| crystal | symmetry | system | theory | remark | result | experimental value |
|---|---|---|---|---|---|---|
| face-centered cubic Pd | - | - | PBEsol | - | Drude plasma energy (mean over directions) 7.473 eV; resistivity times mean free path, ρλ (mean over directions) 4.069 10⁻¹⁶ Ω m² | plasma energy = 5.46 eV (Drude fit by eye to infrared optical constants) |
| CuAl₃ | C2/m, monoclinic | silicon replacing aluminum (next to 8 Al and 4 Cu), 1 out of 27 | PBEsol | - | lattice constant a 8.976 Å; lattice constant b 2.797 Å; lattice constant c 4.763 Å; mean distance from the doped site to its 12 nearest neighbours 2.759 Å; change in volume per atom -0.450 % | - |
| (010)-oriented PbSnS₂ surface | Amm2, orthorhombic | 8.2 Å thick film | r2SCAN | - | surface energy 0.3 J/m2 | - |
| CoFe | P-6m2, hexagonal | - | PET-OMat-S (machine-learned potential) | not the ground state | volume 10 Å³/atom | CoFe (Pm-3m): volume = 11.66 Å³/atom (diffraction) |
| SrCaH4 | Pmn21 | (100) surface, 7.5 Å film | PBE0@PBE | - | ionization potential 5.4 eV | - |
| InGa2N3 | Cmc21 | (100) surface, 9.9 Å film | HSE06@PBE | - | electron affinity 4.5 eV | - |
| (110)-oriented YSc₄N₅ surface | I4/m, tetragonal | 10.2 Å thick film | LAK | - | ionization potential 4.2 eV | - |
| ThAgPO | - | (100) slab, ~8 Å thick, indexed on the ordered crystal's axes, outermost Th replaced by Hf | HSE06 | - | electron affinity 3.5 eV | - |
| ThSe₂S | Pm, monoclinic | - | r2SCAN+D3(BJ) | - | hole mass (harmonic mean over directions) 1.239 m_e; shear modulus (Hill average) 15.16 GPa; Young's modulus (Hill average) 39.09 GPa; energy of mixing from ThSe3 and ThS3 in the P21/m structure 3.421 meV/atom; Poisson's ratio (Hill average) 0.289 | - |
| MnRuO3 | R3c | - | HSE06 | doubtful | magnetic moment 0.6 μB/atom | - |
| (11-20)-oriented WSiC₂ surface | P3m1, trigonal | 7.7 Å thick film | PBEsol | - | work function 4.6 eV | - |
| (110)-oriented zinc blende InBi surface | - | 11.9 Å thick film | PBE | - | ionization potential 4.1 eV | - |